DFT results

According to PBEsol, orthorhombic CoHfIrSi2 (#67) has a cell parameter a of 5.473 Å, a unit-cell edge length b of 9.598 Å, a lattice parameter c of 5.379 Å, a mass density of 11.42 g cm⁻³, an average nearest-neighbor distance of 2.382 Å and a closest atom–atom distance of 2.227 Å.
At the PBE level, hcp Zn (#194) shows a cell parameter a of 2.633 Å, a lattice parameter c of 5.116 Å, a mass density of 7.071 g cm⁻³, an average nearest-neighbor distance of 2.633 Å and a closest atom–atom distance of 2.633 Å. When it is measured, a = 2.665, c = 4.947 Å (hcp, 298 K) and the density is 7.133 g/cm³ (at STP).
At the PBE level, a Pt-for-Cu substitution (PtCu) in trigonal ordered CuIn0.5Ga0.5O2 (#164) (1/8 substitution) shows a cell parameter a of 3.172 Å, a lattice parameter c of 11.78 Å, a ⟨d⟩ from the doped site to its 2 NNs of 2.008 Å and a relative change in volume per atom of 0.283 %.
According to PBE, Zn substituting for Co in ThCr2Si2-type BaCo2As2 (I4/mmm) (10% Zn) has a cell parameter a of 4.001 Å, a lattice parameter c of 12.60 Å, a ⟨d⟩ from the doped site to its 4 NNs of 2.479 Å and a relative change in volume per atom of 1.570 %.
At the PBEsol level, a F-for-O substitution (FO) (next to 2 Ti) in orthorhombic Ba3O9Ti2Zr (#35) (1/18 substitution) shows a cell parameter a of 5.742 Å, a unit-cell edge length b of 17.21 Å, a lattice parameter c of 4.107 Å, a ⟨d⟩ from the doped site to its 2 NNs of 2.176 Å and a relative change in volume per atom of 0.200 %.
According to PBEsol, orthorhombic MgRuY (#63) has a cell parameter a of 5.845 Å, a unit-cell edge length b of 9.071 Å, a lattice parameter c of 8.864 Å, a mass density of 6.056 g cm⁻³, an average nearest-neighbor distance of 2.755 Å and a closest atom–atom distance of 2.678 Å.
At the PBEsol level, Ni shows a cell parameter a of 3.463 Å. In experiments on it, a = 3.517 Å (fcc).
At the r2SCAN level, monoclinic AlInN6Sc4 (#12) shows a cell parameter a of 16.24 Å, a unit-cell edge length b of 3.167 Å, a lattice parameter c of 5.492 Å, a mass density of 5.060 g cm⁻³, an average nearest-neighbor distance of 2.184 Å and an average distance d_avg from In to the 6 nearest atoms of 2.270 Å.
According to rev-vdW-DF2, a S-for-Br substitution (SBr) in orthorhombic BrIn (#63) (dopant: S, 12.5%) has a cell parameter a of 4.655 Å, a unit-cell edge length b of 12.22 Å, a lattice parameter c of 4.226 Å, a ⟨d⟩ from the doped site to its 5 NNs of 2.874 Å and a relative change in volume per atom of -6.695 %.
At the PBEsol level, CuPt-ordered In2AsSb (R3m) shows a cell parameter a of 4.462 Å, a lattice parameter c of 21.87 Å, a mass density of 5.633 g cm⁻³, an average nearest-neighbor distance of 2.686 Å and a closest atom–atom distance of 2.636 Å.
According to PBEsol, CaY2Te2Se2 (P2/m) has a cell parameter a of 7.115 Å, a unit-cell edge length b of 4.237 Å, a lattice parameter c of 7.234 Å, a mass density of 4.924 g cm⁻³, an average nearest-neighbor distance of 2.882 Å and a β angle of the conventional unit cell of 102.7 °.
According to PBE, triclinic H7Na5O18Se4 (#2) has a cell parameter a of 6.094 Å, a unit-cell edge length b of 7.422 Å and a lattice parameter c of 10.07 Å. Measurements on it find a = 5.954 Å (diffraction, on the paper's own axes).
According to PBEsol, Re2N (P63/mmc) has a cell parameter a of 2.832 Å and a lattice parameter c of 9.793 Å. In the lab, Re2N (P63/mmc) shows a = 2.83, c = 9.88 Å (synchrotron powder X-ray diffraction).
According to PBEsol, trigonal As2BiHf3Ru3 (#143) has a cell parameter a of 6.719 Å and a lattice parameter c of 3.917 Å.
According to PBEsol, an atomically thin sheet of CaI6Mg2 has a cell parameter a of 4.214 Å, a unit-cell edge length b of 22.08 Å and a z_max − z_min of the atomic positions of 3.523 Å.
According to r2SCAN, a Pb-for-Al substitution (PbAl) in tetragonal ordered AlAs0.25Sb0.75 (#121) (dopant: Pb, 6.25%) has a cell parameter a of 6.103 Å, a lattice parameter c of 12.18 Å, a ⟨d⟩ from the doped site to its 4 NNs of 2.904 Å and a relative change in volume per atom of 2.182 %.
At the PBEsol level, a Zr-for-Hf substitution (ZrHf) (site 2 of 3) in trigonal Al2C4Hf3W3 (#156) (1/12 substitution) (remark: doubtful: the cells may differ in a second way, such as a distortion that only some of them made, so their differences needn't come from the stated change) shows a cell parameter a of 3.127 Å, a lattice parameter c of 19.07 Å, a ⟨d⟩ from the doped site to its 3 NNs of 2.270 Å and a relative change in volume per atom of 0.250 %.
According to PBEsol, monoclinic Al2CoNi (#4) has a cell parameter a of 4.562 Å, a unit-cell edge length b of 4.556 Å, a lattice parameter c of 4.567 Å, a mass density of 6.003 g cm⁻³, an average nearest-neighbor distance of 2.377 Å and a β angle of the conventional unit cell of 90.23 °.
At the PBEsol level, InScAl4N6 (P3m1) shows a cell parameter a of 3.237 Å and a lattice parameter c of 15.69 Å.
According to PBEsol, hexagonal AlGa2N3 (#186) has a cell parameter a of 3.159 Å and a lattice parameter c of 15.38 Å.
At the PBE level, tetragonal Nb5Sb4 (#87) shows a cell parameter a of 10.40 Å and a lattice parameter c of 3.575 Å. Measurements on it find a = 10.314, c = 3.557 Å (Ti5Te4 type).
According to PBE, orthorhombic Si2TaTi (#71) has a cell parameter a of 3.571 Å, a unit-cell edge length b of 4.553 Å, a lattice parameter c of 7.520 Å, a mass density of 7.740 g cm⁻³, an average nearest-neighbor distance of 2.580 Å and a closest atom–atom distance of 2.566 Å.
According to PBE, a (110) slab of InSb (slab thickness of about 9 Å) has a cell parameter a of 4.687 Å, a unit-cell edge length b of 6.628 Å, an average nearest-neighbor distance of 2.851 Å and a z_max − z_min of the atomic positions of 7.627 Å.
At the PBEsol level, tetragonal Al2GaN4Y (#111) shows a cell parameter a of 4.606 Å and a lattice parameter c of 4.687 Å.